Simulation summary

According to DSH+SOC, rhombohedral Ba3Bi2O8 (#166) has a calculated direct gap Eg,dir of 4.341 eV.

According to r²SCAN, rhombohedral RbBrCl2 (#166) has a ΔHf of -1.25 eV per atom. Measurements on RbBrCl2 (phase not stated) find a formation enthalpy of -116.2 kcal/mol (298 K).

According to HSE06+D3, InSiS3 (P-31m) (+0.5% biaxial strain in the (0001) plane) has a cell volume per atom of 22.4 Å^3/atom.

At the GGA-PBEsol level, MnSb2 (Pnnm) shows a bulk modulus of 104 GPa.

At the MACE-MPA-0+D3(BJ) (machine-learned potential) level, tetragonal MgIn2SnAs4 (#121) (under 1 GPa pressure) shows a cell volume per atom of 27.6 Å^3/atom.

According to WC, orthorhombic Au2SnS2Se (#36) (remark: doubtful: it includes the strain energy of another functional's geometry) has a ΔHf of -0.12 eV per atom.

At the PET-MAD-S 1.6 (machine-learned potential) level, rhombohedral Sr3V2O8 (#166) (ε_biax = -1.5% in the (10-10) plane) shows an energy relative to the unstrained structure of 3.852 meV atom⁻¹ and an avg. in-plane stress (+ = tension) of -2.943 GPa.

According to r²SCAN, cubic RuRhGaGe (#216) (in the RuCoGaGe lattice) has a calculated electronic band gap of 0.00 eV.

According to optPBE-vdW, Sc2C (P-3m1) has a ΔHf of -0.52 eV per atom.

At the PET-OMat-S (machine-learned potential) level, rhombohedral Mg2Be3STe4 (#160) shows an elastic tensor component C44 of 15.02 GPa, a Poisson's ratio (Voigt–Reuss–Hill average) of 0.368, a vL (polycrystal) of 3.938 km/s, a polycrystalline shear wave velocity of 1.801 km/s and an elastic-constant Debye temperature TD of 205.8 K.

According to AM05, tetragonal TaWGeSi3 (#99) ((100) plane strained biaxially by +1.6%, remaining dimensions unchanged) has a density of states N(E) averaged over approximately EF ± 0.2 eV of 0.243 states/eV per atom.

At the GGA-PBEsol level, C54 TiSi2 (Fddd) (+2% biaxial strain in the (010) plane) shows a density of states N(E) averaged over approximately EF ± 0.2 eV of 0.383 states/eV per atom, an isotropically averaged Drude plasma energy of 5.005 eV, a bulk resistivity × MFP, directional mean of 12.45 10⁻¹⁶ Ω m², an energy relative to the unstrained structure of 15.21 meV atom⁻¹ and an avg. in-plane stress (+ = tension) of 8.364 GPa. In the lab, unstrained TiSi2 (Fddd) shows a plasma energy of 4.2 eV (optical).

At the GAM level, A15 V3Al shows a calculated electronic band gap of 0.00 eV. Measurements on it find a band gap of 0 eV (A15, a metal, no gap).

At the vdW-DF3-opt2 level, cubic CuGaAl (#216) shows a ΔHf of -0.15 eV per atom.

At the r²SCAN level, tetragonal NaGaS2 (#140) shows a crystal density of 2.977 g/cc, a nearest-neighbor distance averaged over all atoms of 2.433 Å, a cell parameter a of 7.508 Å, a c of 6.207 Å and a mean Na–neighbor distance (6 nearest neighbors) of 2.914 Å.

According to SevenNet-l3i5 (machine-learned potential), ScNb2Pt6Ni3 (C2/m) has a ΔHf of -0.65 eV per atom.

According to r2SCAN+D3(BJ), triclinic GaCl2I (#2) has a cell volume per atom of 32.2 Å^3/atom.

At the HSE level, tetragonal ZrNi6Al (#123) shows a density of states N(E) averaged over approximately EF ± 0.2 eV of 0.477 states/eV per atom.

According to GFN1-xTB (tight binding), beta-Ga2O3 (#12) (ε_biax = -1.5% in the (010) plane) has a cell volume per atom of 11.0 Å^3/atom. Experimentally, unstrained Ga2O3 (C2/m) has a volume of 10.44 Å³/atom (273 K, diffraction).

According to optB86b-vdW, AlB2-type TiB2 (#191) has a density of states N(E) averaged over approximately EF ± 0.2 eV of 0.136 states/eV per atom.

At the r²SCAN level, cubic Y3ScP4 (#221) shows a cell volume per atom of 22.0 Å^3/atom.

At the rVV10 level, hexagonal NbSnS2Se2 (#187) shows a lowest zone-center optical phonon frequency (negative if imaginary) of 15.74 cm-1.

According to LDA, tetragonal AuPd2In (#123) has a ΔHf of -0.47 eV per atom.

According to MACE-MPA-0 (machine-learned potential), trigonal WMoAgAl9 (#149) (remark: without LO-TO splitting) has a highest phonon wavenumber at q = 0 (without LO–TO splitting) of 313 cm-1.